formula & symmetry & case & method & remark & average volume per atom [Å³/atom] & expt. \\
\hline
Li₁₀GeP₂S₁₂ & P4₂mc, no. 105 & - & HSE06 & - & 19.4 & - \\
Hf2TaNbCr8 & P-4m2 & - & r²SCAN & - & 14.1 & - \\
NbMoCu₂Al₄ & P4̄m2, no. 115 & - & PBEsol & doubtful: it relaxed to a cell whose proportions differ from the given one's by over 8% & 14.4 & - \\
C14H16Cl2N2O6 & P-1 & at 2 GPa & rVV10 & - & 8.6 & C14H16Cl2N2O6 (P-1) at ambient pressure: volume 9.91 Å³/atom (180 K, diffraction) \\